Simulation summary

| crystal | space group | system | observed | theory | result |
|---|---|---|---|---|---|
| Rb2MoBr6 | I4/mmm | - | - | DFT-r2SCAN | maximum local moment m_max 1.47 μ_B; magnetization 0.00 T; FM stabilisation energy against the most favourable competing order -7 meV per magnetic atom |
| LiH4BO4 | C2 | - | LiH4BO4 (Pbca): volume 7.76 Å³/atom (120 K, diffraction) | vdW-DF-cx | volume per atom 7.9 Å³/atom |
| MgCoRh2 | Fm-3m | - | - | DFT-r2SCAN | ΔEf -0.21 eV/atom |
| SrSn2Sb2 | R-3m | temperature: 300, doping: 20 | - | a constant relaxation time in r2SCAN with spin-orbit coupling | constant-relaxation-time thermoelectric power for 10²⁰ electrons/cm³ at 300 K -121 uV/K; Seebeck coefficient at 300 K and a hole concentration of 10²⁰ cm⁻³ in the constant relaxation time approximation 52 uV/K |
| Ca2MnNbO6 | P21/c | - | - | DFT-PBE | volume per atom 11.8 Å³/atom |
| NaVSi2O6 pyroxene | - | - | volume 10.67 Å³/atom (diffraction) | r2SCAN+U | volume per atom 10.7 Å³/atom |
| YNiSi | Pnma | - | - | DFT-r2SCAN | shear elastic modulus 66 GPa; Young's modulus (Y) 167 GPa |
| TiVGeC | P6_3mc | - | - | DFT-r2SCAN | maximum local moment m_max 0.39 μ_B; magnetization 0.11 T; unsigned degree of spin polarisation at EF 1 %; FM stabilisation energy against the most favourable competing order 2 meV per magnetic atom |
| lutetium cobaltite | Cmcm | - | - | r2SCAN+U | computed lowest direct bandgap 2.32 eV |
| LiSc2Mo2N5 | P63/mmc | no spin | - | DFT-r2SCAN | ρ_calc 5.80 g/cm3; cohesive energy Ec 5.76 eV/atom; Fermi-level density of states 0.163 per eV per atom |
| TlFeMo2O8 | P-3m1 | - | - | r2SCAN+U | ρ_calc 4.65 g/cm3; energy above the convex hull of competing phases 8 meV per atom |
| germanium dioxide | Imma | - | GeO2 (P42/mnm): volume 9.26 Å³/atom (diffraction) | DFT-HSE06 | volume per atom 14.8 Å³/atom |
| P4O7 | Cc | - | - | r2SCAN+D4 | ρ_calc 2.45 g/cm3; energy above the convex hull of competing phases 131 meV per atom |
| Cs2RbCrO4 | P2_1 | - | - | r2SCAN+U | volume per atom 21.9 Å³/atom |
| KWOF5 | I4mm | - | - | DFT-HSE06 | computed lowest direct bandgap 6.12 eV |
| BeScAlS4 | Pnma | - | - | r2SCANh | ΔEf -1.59 eV/atom |